{"compound": "CoPtNi", "space_group": "P3m1", "system": "+1.5% uniaxial strain along [11-20], other dimensions held", "method": "SevenNet-l3i5 (machine-learned potential)", "strain-induced change in total energy [meV atom⁻¹]": 2.295, "uniaxial stress (tension positive) [GPa]": 3.792}
{"compound": "Hf₆CN₅", "space_group": "C2/m", "system": "uniaxially strained by -1.6% along [100]", "method": "DFT-r2SCAN", "mean density of states in a window of roughly ±0.4 eV centred on EF [states/eV per atom]": 0.249, "strain-induced change in total energy [meV atom⁻¹]": 5.288, "uniaxial stress (tension positive) [GPa]": -8.938}
{"compound": "pyrite-type platinum diantimonide", "space_group": "Pa3̄", "method": "DFT-PBEsol", "D_calc [g cm⁻³]": 10.82, "mean NN distance [Å]": 2.676, "a-axis length [Å]": 6.458, "average nearest-neighbor distance at the 6-coordinate Pt site [Å]": 2.676, "experimental value": "density = 10.91 g/cm³ (geversite, pyrite type), a = 6.44 Å"}
{"compound": "alpha-germanium(II) telluride", "method": "DFT-PBEsol", "a-axis length [Å]": 4.163, "unit cell dimension c [Å]": 10.48, "D_calc [g cm⁻³]": 6.339, "mean NN distance [Å]": 2.829, "shortest Ge–neighbor distance in the first coordination shell [Å]": 2.829, "longest Ge–X distance (X = first-shell neighbor) [Å]": 3.128, "experimental value": "a = 4.163 Å (powder X-ray diffraction), density = 6.14 g/cm³"}
{"compound": "Si3GeSn2", "space_group": "Cm", "method": "MACE-MPA-0 (machine-learned potential)", "remark": "without LO-TO splitting", "highest-frequency Γ mode without LO–TO splitting [cm-1]": 381}
{"compound": "B2 cobalt monoaluminide", "system": "pressurized to 6 GPa", "method": "DFT-PBEsol", "remark": "without LO-TO splitting", "highest-frequency Γ mode without LO–TO splitting [cm-1]": 360}
{"compound": "calcio-olivine (calcium orthosilicate)", "method": "HSE06@PBE", "calculated band-gap energy [eV]": 5.97}
{"compound": "Ni₂InBi", "space_group": "Pmn2₁", "system": "uniaxially strained by +2.4% along [010]", "method": "DFT-PBEsol", "a-axis length [Å]": 3.948, "b-axis lattice constant [Å]": 6.589, "unit cell dimension c [Å]": 5.244, "D_calc [g cm⁻³]": 10.74, "mean NN distance [Å]": 2.584, "shortest Ni–neighbor distance in the first coordination shell [Å]": 2.495}
{"compound": "Bi2Se3", "system": "sheet", "method": "PET-OMat-S (machine-learned potential)", "formation energy [eV atom⁻¹]": -0.38}
{"compound": "Ti₂CoNiSi₂", "space_group": "Amm2", "system": "+1.5% isotropic strain within the (010) plane", "method": "DFT-PBEsol", "longest Co–X distance (X = first-shell neighbor) [Å]": 2.926, "perpendicular strain ε⊥ along the (010) normal [%]": -1.175}
{"compound": "Pt₃Fe", "space_group": "C2/m", "method": "DFT-PBE", "remark": "not the ground state", "formation energy [eV atom⁻¹]": -0.16, "experimental value": "Pt3Fe (Pm-3m): formation enthalpy = -82.78 kJ/mol (high-temperature direct synthesis calorimetry)"}
{"compound": "Sr₂HfTiO₆", "space_group": "Amm2", "system": "-2.4% isotropic strain within the (010) plane", "method": "DFT-PBEsol", "a-axis length [Å]": 7.730, "b-axis lattice constant [Å]": 5.791, "unit cell dimension c [Å]": 5.600, "D_calc [g cm⁻³]": 6.592, "mean NN distance [Å]": 2.053, "shortest Sr–neighbor distance in the first coordination shell [Å]": 2.594}